DFT results

In4SSe3Te2 in R3m, no. 160 was studied in HSE06+D3(BJ), where its atomic volume equals 25.3 Å^3/atom.

Within DFT (r2SCAN), TiNiCuAl in F-43m, no. 216 is found to have a lattice constant a of 5.909 angstrom, a ρ_calc of 6.346 g/cm3 and a nearest-neighbor distance averaged over all atoms of 2.559 angstrom.

Au2Ga2SeTe3 in C2, no. 5 was studied in hybrid DFT (HSE06) (remark: doubtful: the gap is so narrow that the bands may be inverted), where its effective mass of electrons equals 0.03 m_e.

Within DFT-PBEsol, Sr2MoWO6 in P-1 is found to have an electronic DOS in a window of about ±0.4 eV centered on the Fermi energy of 0.346 states/eV per atom and an ω_max(Γ) of the simulation cell of 741.6 1/cm.

Na3In2GaO6 in P-31m, no. 162 (under uniaxial strain of +2% in the [0001] direction, other dimensions fixed) was studied in DFT-PBEsol (remark: without LO-TO splitting), where its highest Γ-point phonon frequency equals 500 1/cm.

Within DD-r2SCANH, YCuSe2 in C2/m is found to have a calculated energy gap of 2.10 eV.

ScInS2 in P63/mmc was studied in HSE03, where its calculated energy gap equals 0.80 eV.

Within r2SCAN+rVV10, NbTiMoS6 in P3m1, no. 156 is found to have an electronic DOS in a window of about ±0.2 eV centered on the Fermi energy of 0.409 states/eV per atom.

Within DFT-PBEsol, NbW in Cmmm, no. 65 is found to have an atomic volume of 16.4 Å^3/atom.

Ba2GaAl in R3m was studied in r2SCAN-L (remark: doubtful), where its Fermi velocity averaged over the Fermi surface equals 2.361 10⁵ m/s.

Within PET-OMat-S+D3(BJ) (machine-learned potential), 1T-HfSe2 in P-3m1 (+1% uniaxial strain along [0001]) is found to have an atomic volume of 24.5 Å^3/atom.

Sn3H12GaN in R3m, no. 160 was studied in r2SCAN+D3(BJ) (remark: without LO-TO splitting), where its highest Γ-point phonon frequency equals 1987 1/cm.

SrAlGaS2Se2 in Ama2 was studied in r2SCAN+D4, where its hole effective mass (harmonic mean over directions) equals 0.768 m_e and its SrGa2S2Se2–SrAl2S2Se2 mixing energy (Cccm endmembers as reference) equals 1.522 meV/atom.

Al3PAsSb in Cm, no. 8 was studied in GW (G₀W₀@HSE06), where its calculated Eg^dir equals 1.749 eV.

BaSr3Li4Sb4 in C2/m, no. 12 was studied in PET-OMat-S (machine-learned potential), where its formation energy per atom equals -0.94 eV per atom.

Within hybrid DFT (HSE06), Ba2ZrPdO6 in Fm-3m, no. 225 is found to have a calculated Eg^dir of 2.804 eV.

Within DFT (r2SCAN), TlSbCl6 in C2/m is found to have a bulk modulus of 9 GPa.

Cu2Ga2Se3Te in C2 was studied in DFT-PBEsol, where its bulk modulus equals 67 GPa.

Within MACE-MPA-0+D3(BJ) (machine-learned potential), Sc2ZnSnO6 in R3, no. 146 is found to have an atomic volume of 11.8 Å^3/atom.

Within MACE-MPA-0 (machine-learned potential), rock-salt ZrN in Fm-3m, no. 225 ((111) plane strained biaxially by -0.8%) is found to have an atomic volume of 12.1 Å^3/atom. In the lab, unstrained ZrN (Fm-3m) shows a volume of 11.99 Å³/atom (diffraction).

Mg2CdZnS4 in P-4m2 was studied in DFT (r2SCAN) (remark: doubtful), where its hole effective mass (harmonic mean over directions) equals 0.591 m_e.

SrGaScS4 in P4/nbm, no. 125 was studied in MACE-MPA-0 (machine-learned potential), where its Voigt–Reuss–Hill shear modulus equals 11.32 GPa, its modulus of elasticity (Hill average) equals 29.61 GPa, its elastic stiffness constant C11 equals 38.92 GPa, its elastic stiffness constant C12 equals 14.13 GPa, its elastic stiffness constant C13 equals 10.67 GPa and its elastic stiffness constant C33 equals 96.38 GPa.

rock-salt TiC in Fm-3m, no. 225 (uniaxial [001] strain of -0.75%) was studied in DFT (r2SCAN), where its ρ_calc equals 4.928 g/cm3, its nearest-neighbor distance averaged over all atoms equals 2.148 angstrom, its min. C–1NN distance equals 2.148 angstrom, its distance from carbon to the furthest atom in its first coordination sphere equals 2.167 angstrom and its average Poisson strain equals 0.156 %. Measurements on unstrained TiC (fcc, Fm-3m) find a density of 4.93 g/cm³.

Within MACE-MPA-0 (machine-learned potential), SiSe2 in Fdd2, no. 43 is found to have an atomic volume of 31.1 Å^3/atom. Measurements on SiSe2 (Ibam) find a volume of 28.28 Å³/atom (diffraction).

Within PET-MAD-S 1.6 (machine-learned potential), Hg3SSe2 in Cc, no. 9 is found to have a formation energy per atom of -0.25 eV per atom.

Within hybrid DFT (HSE06), KBiSTe in R3m, no. 160 is found to have a calculated energy gap of 2.01 eV.

Within DFT (r2SCAN), Pb6HgSTe6 in R3m (remark: without LO-TO splitting) is found to have a highest Γ-point phonon frequency of 186 1/cm.

CsHF in C2/m, no. 12 (pressurized to 3 GPa) was studied in DFT-PBEsol, where its atomic volume equals 18.5 Å^3/atom.

rhombohedral BN (uniaxial [11-20] strain of +3%) was studied in r2SCAN+rVV10 (remark: without LO-TO splitting), where its highest Γ-point phonon frequency equals 1327 1/cm. As measured, unstrained BN (rhombohedral, ABC stacking, R3m) has a highest zone-centre phonon of 1366 cm⁻¹ (powder, Raman spectroscopy).

Within DFT-PBEsol, Ga2BNP2 in Cm is found to have a lowest zone-center optical phonon frequency (negative if imaginary) of 119.1 1/cm.

Within PBEsol+SOC, Ta2Pb in I4/mmm (-3.6% biaxial strain in the (110) plane) is found to have an electronic DOS in a window of about ±0.2 eV centered on the Fermi energy of 0.407 states/eV per atom and a Fermi velocity averaged over the Fermi surface of 4.506 10⁵ m/s.

NaAsTi2O6 in C2/m, no. 12 was studied in hybrid DFT (HSE06), where its ρ_calc equals 3.590 g/cm3, its nearest-neighbor distance averaged over all atoms equals 1.902 angstrom, its lattice constant a equals 10.50 angstrom, its lattice constant b equals 5.333 angstrom, its unit-cell edge length c equals 5.236 angstrom and its lattice parameter β (conventional cell) equals 114.0 degrees.